| Formula | Symmetry | Case | measured | Theory | Remark | Highest optical phonon frequency at Γ [cm-1] |
|---|---|---|---|---|---|---|
| tetragonal Hf2CrRh | P4/mmm | - | - | PET-OMat-S (machine-learned potential) | without LO-TO splitting | 229 |
| CrB-type YSi | - | -4.5% uniaxial strain parallel to [010] | - | CHGNet 0.3.0 (machine-learned potential) | without LO-TO splitting | 283 |
| 3R-MoS2 | R3m | at 4 GPa | MoS2 (P63/mmc) at ambient pressure: highest zone-centre phonon = 470 cm⁻¹ (300 K, infrared reflectivity) | GFN1-xTB (tight binding) | doubtful: it relaxed to a cell whose proportions differ from the given one's by over 8%; without LO-TO splitting | 417 |
| Ni2AgCuIn2 | P3m1 | -3% biaxial strain in the (11-20) plane | - | PBEsol | without LO-TO splitting | 242 |